2H-GaS, +1% uniaxial strain along [11-20]; rVV10; volume: 22.4 A^3/atom; vs experiment: unstrained GaS (P63/mmc): volume = 21.57 Å³/atom (diffraction)
MoNb3C2N2 [P3m1]; HSE12+SOC; volume: 10.7 A^3/atom
Ba2HgO2Br2 [C2/m], +2.4% uniaxial strain along [001]; r2SCAN+D4; volume: 26.6 A^3/atom
As4Te4SeS [P2/m]; MACE-MPA-0+D3(BJ) (machine-learned potential); volume: 26.5 A^3/atom